First-principles data

We ran MS2 on SnSi7 (P-43m) (-1% biaxial strain in the (001) plane) and found that its E(ε) − E(0) is 2.299 meV/atom and its mean in-plane normal stress in the tension-positive convention is -1.703 GPa. When TaNbO5 (P2/m) (+2.4% biaxial strain in the (001) plane) is calculated with HSE06@PBE, the calculated band gap is 4.4 eV. When lithium nitride (Li3N) (P6/mmm) (biaxially strained by -3% in the (10-10) plane) is calculated with r²SCAN, the calculated minimum vertical band gap is 1.859 eV. We ran MACE-MPA-0 (machine-learned potential) on L12 Fe3Ni and found that its E_form is 0.0 eV/atom. We ran r²SCAN on MgZn6O7 (C2/m) and found that its calculated minimum vertical band gap is 1.905 eV. Experiment gives MnSi (P213) a formation enthalpy of -60.7 kJ/mol (298 K). When B20 manganese monosilicide is calculated with GGA-PBEsol, the E_form is -0.5 eV/atom. When ZnCdSe2 (P3m1) is calculated with GGA-PBE, the unit-cell parameter a is 4.198 Å, the lattice parameter c is 13.88 Å, the mass per unit volume is 5.261 g/cc, the mean nearest-neighbour distance is 2.548 Å, the shortest Zn–neighbor distance in the first coordination shell is 2.481 Å and the distance from Zn to its farthest first-shell neighbor is 2.542 Å. When Ti2TaWAl8 (Imm2) is calculated with GGA-PBEsol, the distance from Ta to its farthest first-shell neighbor is 3.085 Å. In experiments on SiO2 (amorphous), the electron mass is 0.5 m_e (film, tunnelling effective mass, thermally grown thin oxide, Fowler-Nordheim tunnelling). When SiO2 (I4/mmm) is calculated with r²SCAN, the electron band mass is 0.61 mₑ. In experiments on Co (Fm-3m), the C12 is 160 GPa (298 K) and the C44 is 92 GPa (298 K). In experiments on Co (cubic close-packed (fcc), nanocrystalline, Fm-3m), the ordered moment is 1.8 μB (film, 21.6 nm, for Co, 300 K, SQUID magnetometry). We ran GGA-PBEsol on Co (Fm-3m) and found that its C12 is 195.4 GPa, its C44 is 163.0 GPa and its largest single-site spin moment (m_max) is 1.634 Bohr magnetons. We ran GGA-PBEsol on Ga2AlInAsBi3 (Cm) (uniaxial [010] strain of +2%, laterally clamped) (remark: doubtful) and found that its density of states within about 0.2 eV of the Fermi energy is 0.077 states/eV per atom. In the lab, PbSe (rocksalt, Fm-3m) at ambient pressure shows a smallest direct gap of 0.29 eV (300 K, direct). We ran DFT-LDA on clausthalite (lead selenide) (under 1 GPa) and found that its calculated minimum vertical band gap is 0.215 eV. When Zn2SeS (P-4m2) (biaxially strained by +2% in the (001) plane, cell otherwise fixed) is calculated with GGA-PBEsol, the E(ε) − E(0) is 6.971 meV/atom and the mean in-plane normal stress in the tension-positive convention is 2.840 GPa. We ran r²SCAN on TaC (P-6m2) (on the lattice of TaN) and found that its calculated band gap is 0.0 eV. When ZrTa2C3 (P-3m1) is calculated with revPBE (remark: doubtful: it includes the strain energy of another functional's geometry), the E_form is -0.8 eV/atom. When In5GaN6 (Cm) is calculated with GGA-PBEsol (remark: doubtful: it includes the strain energy of another functional's geometry), the E_form is -0.1 eV/atom. When LiMn2Te4 (Fd-3m) (spins ferromagnetic) is calculated with HSEsol, the magnetic moment per atom is 1.0 μB/atom. We ran SCAN on Mn2FeCo (P4/mmm) and found that its magnetic moment per atom is 1.8 μB/atom. When Sr2TiSnO6 (I4/m) (with the lattice vectors of Sr2HfSnO6) is calculated with GGA-PBEsol (remark: doubtful), the hole effective mass (harmonic mean over directions) is 1.705 mₑ. When InGaAl2O6 (R3) (biaxially strained by +1% in the (0001) plane) is calculated with GGA-PBE, the unit-cell parameter a is 5.120 Å, the lattice parameter c is 13.41 Å, the mass per unit volume is 5.474 g/cc, the mean nearest-neighbour distance is 1.937 Å, the shortest Al–neighbor distance in the first coordination shell is 1.899 Å and the distance from Al to its farthest first-shell neighbor is 2.023 Å. We ran rev-vdW-DF2 on famatinite-type Ga3AlAs4 (uniaxial strain ε = +3% along [100]) and found that its electron band mass is 0.04 mₑ. We ran PET-OMat-S (machine-learned potential) on PZT 50/50 (Pb2ZrTiO6) (I4mm) (biaxially strained by -0.75% in the (001) plane) and found that its E(ε) − E(0) is 0.394 meV/atom and its mean in-plane normal stress in the tension-positive convention is -0.510 GPa. We ran GW (G₀W₀@PBE) on titanium orthosilicate (TiSiO4) (Cmmm) (uniaxial [100] strain of +2.4%, laterally clamped) and found that its calculated band gap is 2.7 eV. In the lab, unstrained NiS (nickel arsenide structure, P63/mmc) shows an ordered moment of 1.7 μB (for Ni, low-temperature antiferromagnetic phase). When nickel(II) sulfide (NiS) (Cmc2_1) (with the lattice vectors of MnS) is calculated with GGA-PBE, the density of states within about 0.4 eV of the Fermi energy is 1.373 states/eV per atom and the largest single-site spin moment (m_max) is 0.689 Bohr magnetons. We ran r²SCAN on GaAlN2 (Pmn2_1) and found that its atomic volume is 11 Å³/atom. When KScHf2O6 (Amm2) (under 5 GPa) is calculated with GGA-PBE, the distance from K to its farthest first-shell neighbor is 3.590 Å and the relative change in volume ΔV/V0 is -3.389 %. When Na2ZnGeO4 (Pmm2) is calculated with r²SCAN0, the calculated minimum vertical band gap is 2.445 eV. When MnPtAgGe (F-43m) is calculated with r²SCAN+rVV10, the magnetic moment per atom is 1.1 μB/atom. When VNbC (P2/m) is calculated with DFT-LDA, the mass per unit volume is 7.203 g/cc, the mean nearest-neighbour distance is 2.046 Å, the unit-cell parameter a is 4.699 Å, the b lattice parameter is 3.016 Å, the lattice parameter c is 5.090 Å and the angle β between the conventional lattice vectors a and c is 94.98 degrees. When MgZn5O6 (Cm) is calculated with GGA-PBEsol, the electron band mass is 0.18 mₑ. We ran DFT-LDA on Sn3CdO4 (C2/m) and found that its calculated minimum vertical band gap is 0.800 eV. We ran GGA-PBEsol on an isolated sheet of WNbSe4 and found that its workfunction is 5.5 eV.